Computed values

PBEsol gives YAlN2 in R-3m, rhombohedral a volume of 11.3 Å³/atom. PET-OMat-S (machine-learned potential) predicts that Cs2SnBr3Cl3 in Fmm2, orthorhombic has a volume of 37.3 Å³/atom. PET-OMat-S (machine-learned potential) predicts that TiIn in P-6m2 has a volume of 20.2 Å³/atom. MACE-MPA-0 (machine-learned potential) gives Al4TaNb3O16 in Immm, orthorhombic a volume of 10.7 Å³/atom. rigid-ion Morse (force field) gives alpha-quartz SiO2 in P3221 a volume of 12.7 Å³/atom. In experiments on SiO2 (P3221), the volume is 12.62 Å³/atom (diffraction). PBE gives NiAuSn8 in C222 a volume of 24.9 Å³/atom. PBE gives MgZnTi2O6 in R3 a volume of 10.6 Å³/atom. PBEsol gives ordered Sn0.25Ge0.75 in R3m, rhombohedral a volume of 25.8 Å³/atom. PET-OMAD-S (machine-learned potential) gives ordered Al0.6Ga0.4P in I-4m2, tetragonal a volume of 20.3 Å³/atom. SevenNet-l3i5 (machine-learned potential) gives NaYbS2 in R-3m, rhombohedral a volume of 23.3 Å³/atom. In experiments on it, the volume is 22.07 Å³/atom (diffraction). EAM (force field) predicts that Co4NiPt2Cu5 in Pmm2 has a volume of 11.7 Å³/atom. MACE-MPA-0+D3(BJ) (machine-learned potential) predicts that Ge2N2O in Cmc2_1, orthorhombic has a volume of 13.8 Å³/atom. In the lab, it shows a volume of 13.68 Å³/atom (diffraction). r2SCAN predicts that KSrCO3F in P-6m2, hexagonal has a volume of 16.0 Å³/atom. When it is measured, the volume is 16.07 Å³/atom (293 K, diffraction). PBEsol gives ilmenite-type nickel titanate (remark: not the ground state) a volume of 9.8 Å³/atom. Experimentally, it has a volume of 10.08 Å³/atom (diffraction). PBEsol gives Si2GeO6 in C2, monoclinic a volume of 13.1 Å³/atom. GFN1-xTB (tight binding) gives luzonite AlGa3As4 in P-43m a volume of 23.4 Å³/atom. PET-OMat-S (machine-learned potential) gives Rb2AgInCl6 double perovskite in Fm-3m a volume of 29.4 Å³/atom. PBE predicts that calcium plumbate in Pbam, orthorhombic has a volume of 14.3 Å³/atom. As measured, it has a volume of 13.73 Å³/atom (diffraction). SevenNet-0 (machine-learned potential) gives TiVO4 in Pc, monoclinic a volume of 10.6 Å³/atom. PBE+D3(BJ) predicts that ordered CuS0.5Te0.5 in P4mm, tetragonal has a volume of 18.3 Å³/atom. SevenNet-0 (machine-learned potential) gives ordered Zr0.5Hf0.5O2 in P-4m2, tetragonal a volume of 11.5 Å³/atom. LDA predicts that WSeTe in Pm, monoclinic has a volume of 22.3 Å³/atom. PET-OMat-S+D3(BJ) (machine-learned potential) predicts that RuNiSi2 in P2_1, monoclinic has a volume of 11.9 Å³/atom. PBEsol gives gallium phosphate in I-4, tetragonal a volume of 15.1 Å³/atom. When GaPO4 (P3121) is measured, the volume is 12.60 Å³/atom (173 K, diffraction).